With optB88-vdW, we obtain for Nb2MgO5 (#63) (remark: doubtful: the gap is so narrow that the bands may be crossed or inverted) a theoretical E_gap of 0.1 eV.
Calculations on SnHfSe2Te2 (#164) with r2SCAN+D3(BJ) yield an E_f of -0.7 eV per atom.
With AM05, we obtain for Pb3GeO6 (#148) a volume of 14 Å³/atom.
Calculations on BiSbSTe2 (#10) with r2SCAN+D3(BJ) yield an E_f of -0.3 eV per atom.
Calculations on chalcopyrite-type zinc tin antimonide (+0.75% biaxial strain in the (110) plane) with DFT (PBEsol) yield a lowest Γ-point phonon frequency excluding acoustic modes (imaginary reported as negative) of 44.33 cm-1.
With MACE-MPA-0+D3(BJ) (machine-learned potential), we obtain for Al2AgS3I (#8) a bulk modulus B0 of 45 GPa.
Calculations on Pb2Sb2O7 (lead antimonate) (#12) with SevenNet-0 (machine-learned potential) yield a bulk modulus B0 of 69 GPa.
With PET-OMAD-S (machine-learned potential), we obtain for SnGe2C (#160) (+2% biaxial strain in the (0001) plane) a volume of 20 Å³/atom.
With HSE06 hybrid DFT, we obtain for Al5In2P3As4 (#160) a theoretical E_gap of 2.0 eV.
Calculations on Sn2CAs4 (Aea2) with PET-OMat-S (machine-learned potential) yield a bulk modulus B0 of 20 GPa.
In experiments on unstrained SrO (NaCl type, Fm-3m), the smallest direct gap is 5.79 eV (single crystal, 2 K, direct gap at X point). With DFT (PBEsol), we obtain for B1 strontium oxide (+0.5% uniaxial strain along [110]) a theoretical smallest direct gap of 3.267 eV.
Calculations on V2BC (#38) with PET-MAD-S 1.6 (machine-learned potential) yield an E_f of -0.6 eV per atom.
With r2SCAN+SOC, we obtain for Zn2Pt4YCa (#187) a near-Fermi-level density of states (DOS, window half-width ≈ 0.2 eV) of 0.398 states/eV per atom.
With optB88-vdW, we obtain for Sr3BrCl5 (Amm2) a volume of 27 Å³/atom.
With r2SCAN meta-GGA, we obtain for Ge4CuSSe4 (R3m) (remark: doubtful: it relaxed to a cell whose proportions differ from the given one's by over 8%) a bulk modulus B0 of 30 GPa.
With SevenNet-0+D3(BJ) (machine-learned potential), we obtain for Mg2K2Si2O7 (#162) (at 1.5 GPa) a volume of 11 Å³/atom.
Calculations on Au2MgCa (#123) with DFT (PBEsol) yield an elastic-constant Debye temperature TD of 210.1 K.
As measured, unstrained LaTaO4 (P21/c) has a highest zone-centre phonon of 832 cm⁻¹ (polycrystal, 97.5% dense, infrared reflectivity fit). Calculations on LaTaO4 (lanthanum tantalate) (#88) (+3.6% biaxial strain in the (001) plane, other dimensions held) with PET-OMat-S (machine-learned potential) (remark: without LO-TO splitting) yield a highest Γ-point phonon frequency of 776 cm-1.
Calculations on ordered Zr0.25Ti0.75C (#47) with HSE06 hybrid DFT yield an E_f of -1.0 eV per atom.
With HSE06 hybrid DFT, we obtain for RhTa5 (#123) a volume of 17 Å³/atom.
In the lab, unstrained In2Te5 (C2/c) shows a volume of 35.19 Å³/atom (diffraction). Calculations on In2Te5 (diindium pentatelluride) (#87) (-4.5% biaxial strain in the (001) plane) with r2SCAN meta-GGA yield a volume of 33 Å³/atom.
With HSE12, we obtain for Al3MgSr (#119) a volume of 23 Å³/atom.
Calculations on B1 strontium sulfide (-0.8% uniaxial strain along [111]) with AM05 yield a strain energy per atom of 0.370 meV atom⁻¹ and a uniaxial stress (+ tensile, − compressive) of -0.544 GPa.
With PET-OMat-S (machine-learned potential), we obtain for KCu2As2 (I4/mmm) (remark: without LO-TO splitting) a highest Γ-point phonon frequency of 186 cm-1.
Calculations on ZnCu2Br4 (#111) (at 3 GPa) with AM05 (remark: without LO-TO splitting) yield a highest Γ-point phonon frequency of 228 cm-1.
Calculations on BeMgZn2S4 (P-42m) with DFT-LDA yield a static dielectric constant κ of 8.
Calculations on GaAlSc2N4 (#12) (+2.4% biaxial strain in the (001) plane, other dimensions held) with r2SCAN meta-GGA yield a mean nearest-neighbour (NN) spacing of 2.139 Å, a min. N–1NN distance of 2.093 Å and a distance from nitrogen to the furthest atom in its first coordination sphere of 2.259 Å.
Calculations on AuLaSe2 (#12) with DFT (PBEsol) yield a volume of 29 Å³/atom.
With PET-OMat-S (machine-learned potential), we obtain for Hf4Sb3AsBi4 (#107) a S-wave velocity of the polycrystalline material of 1.631 km/s and an elastic-constant Debye temperature TD of 184.5 K.
Calculations on RbSe (Immm) with BLYP yield an E_f of -1.1 eV per atom.
With M05-2X, we obtain for Ag2KPO3S (#8) (on the lattice of KNa2PO3S) a theoretical E_gap of 5.5 eV.
With SOGGA, we obtain for TiAg2MgSe4 (#82) an average high-frequency dielectric constant of 8.964 and an orientationally averaged refractive index in the long-wavelength limit of 2.994.